Computed values

We ran PBE+D3(BJ) on NbW2MoSe8 [Pmm2] (+1.5% biaxial strain in the (010) plane) (remark: doubtful: the average over energy may be far from the value at the Fermi level itself, and can even change the other way) and found that its N(E) within ~0.4 eV of EF is 0.258 states/eV per atom.

We ran LDA on CdS (cadmium sulfide) [P-6m2] (remark: doubtful) and found that its N(E) within ~0.4 eV of EF is 0.231 states/eV per atom.

We ran r²SCAN on ordered TiGe0.25Si1.75 [C2] (+1.2% shear strain between [001] and [010]) and found that its N(E) within ~0.4 eV of EF is 0.337 states/eV per atom, its energy difference ΔE with respect to the unstrained lattice is 0.460 meV per atom and its shear stress is 0.883 GPa.

We ran PBE+D3(BJ) on Cu2SbBr [P3m1] (at 2 GPa) and found that its N(E) within ~0.4 eV of EF is 0.385 states/eV per atom.

We ran r²SCAN on zeta-dimanganese nitride [Pbcn] (+2.4% uniaxial strain along [001]) and found that its N(E) within ~0.4 eV of EF is 0.453 states/eV per atom, its spin polarization P close to the Fermi level is -8.61 % and its maximum local spin moment is 2.636 μB. In experiments on unstrained Mn2N (orthorhombic, Pbcn), the ordered moment is 1.6 μB (for Mn, 120 K).

When Li13Ge5 [P-3m1] (on the lattice of Li13Sn5) is calculated with GGA-PBE, the N(E) within ~0.4 eV of EF is 0.186 states/eV per atom.

When Rh3PtNi2Al6 [P4mm] is calculated with GGA-PBEsol, the N(E) within ~0.4 eV of EF is 0.391 states/eV per atom.

We ran r²SCAN on ordered VS0.5Se1.5 [P-3m1] and found that its N(E) within ~0.4 eV of EF is 0.223 states/eV per atom, its spin polarization P close to the Fermi level is -14.45 % and its maximum local spin moment is 0.976 μB.

When Mn7PtPd6 [P4/mmm] is calculated with PW91, the N(E) within ~0.4 eV of EF is 0.424 states/eV per atom, the spin polarization P close to the Fermi level is -32.57 % and the maximum local spin moment is 4.083 μB.

We ran r2SCAN+rVV10 on Ge5C7 [P3m1] (at 2 GPa) and found that its N(E) within ~0.4 eV of EF is 0.138 states/eV per atom.

We ran WC on ordered Zr0.5Ti0.5Nb2N3 [C2] (at 9 GPa) and found that its N(E) within ~0.4 eV of EF is 0.370 states/eV per atom.

When FeNbO4 [Cmmm] (no spin) is calculated with PW91 (remark: doubtful), the N(E) within ~0.4 eV of EF is 0.738 states/eV per atom.

We ran GGA-PBE on RuPd [P4/mmm] and found that its N(E) within ~0.4 eV of EF is 1.484 states/eV per atom.

We ran GGA-PBEsol on ordered CoGe0.25Si0.75 [P21] (+0.5% uniaxial strain along [001]) and found that its N(E) within ~0.4 eV of EF is 0.372 states/eV per atom, its energy difference ΔE with respect to the unstrained lattice is 0.229 meV per atom and its axial stress under uniaxial loading (tensile positive) is 1.467 GPa.

We ran SCAN on In2GaPSb2 [C2/m] and found that its N(E) within ~0.4 eV of EF is 0.330 states/eV per atom.

When L10 CoPt [P4/mmm] (spins alternating (100) planes) is calculated with rSCAN, the N(E) within ~0.4 eV of EF is 0.757 states/eV per atom and the maximum local spin moment is 2.051 μB. As measured, CoPt (P4/mmm) has an ordered moment of 1.7 μB (for Co, on a powder).

When Ti8Mo4CN3 [P-3m1] is calculated with revPBE, the N(E) within ~0.4 eV of EF is 0.891 states/eV per atom.

When PtCo7Ge7Si [Cm] is calculated with GGA-PBEsol, the N(E) within ~0.4 eV of EF is 0.579 states/eV per atom.

When Ta3HfC2 [P63/mmc] is calculated with AM05, the N(E) within ~0.4 eV of EF is 0.583 states/eV per atom.

When RbAu4In6 [P-6m2] is calculated with SCAN, the N(E) within ~0.4 eV of EF is 0.311 states/eV per atom.

When NbWMo2S8 [Pmm2] is calculated with rev-vdW-DF2, the N(E) within ~0.4 eV of EF is 0.244 states/eV per atom.

We ran GGA-PBEsol on Ta3AlC2 MAX phase and found that its N(E) within ~0.4 eV of EF is 0.198 states/eV per atom.

We ran r2SCAN+rVV10 on AlB5P6 [Amm2] (at 0.5 GPa) and found that its N(E) within ~0.4 eV of EF is 0.040 states/eV per atom.

When CoNi3Si8 [P4/mmm] (+1.12% shear strain between [110] and [001]) is calculated with LDA, the N(E) within ~0.4 eV of EF is 0.192 states/eV per atom, the energy difference ΔE with respect to the unstrained lattice is 0.557 meV per atom and the shear stress is 1.284 GPa.

We ran GGA-PBEsol on Pd12Sn3Sb [Pmm2] (on the lattice of Cu12Sn3Sb) and found that its N(E) within ~0.4 eV of EF is 0.362 states/eV per atom.

When cubic nickel chromite (+1.5% biaxial strain in the (001) plane) is calculated with r²SCAN, the N(E) within ~0.4 eV of EF is 0.355 states/eV per atom, the spin polarization P close to the Fermi level is 100 %, the maximum local spin moment is 2.839 μB, the energy difference ΔE with respect to the unstrained lattice is -8.228 meV per atom and the average in-plane stress (σxx + σyy)/2 (tensile > 0) is 0.377 GPa. As measured, unstrained NiCr2O4 (Fddd) has an ordered moment of 1.83 μB (for Ni, 2 K, neutron powder diffraction).

When GeSi5C5Sn [Cm] is calculated with GGA-PBE, the N(E) within ~0.4 eV of EF is 0.090 states/eV per atom.

We ran r²SCAN on ReTiMo2Te8 [Pmm2] (+3.38% shear strain between [100] and [010]) and found that its N(E) within ~0.4 eV of EF is 0.519 states/eV per atom.

When RuCoNi2Si8 [Cm] (+1% uniaxial strain along [100]) is calculated with r²SCAN, the N(E) within ~0.4 eV of EF is 0.256 states/eV per atom.

We ran optB88-vdW on NbW3Se8 [Imm2] (remark: doubtful) and found that its N(E) within ~0.4 eV of EF is 0.265 states/eV per atom.

When InAgO [C2/c] is calculated with RPBE, the N(E) within ~0.4 eV of EF is 0.244 states/eV per atom.

We ran GGA-PBE on TiAl [Pmmm] (Pmmm order) and found that its N(E) within ~0.4 eV of EF is 0.997 states/eV per atom.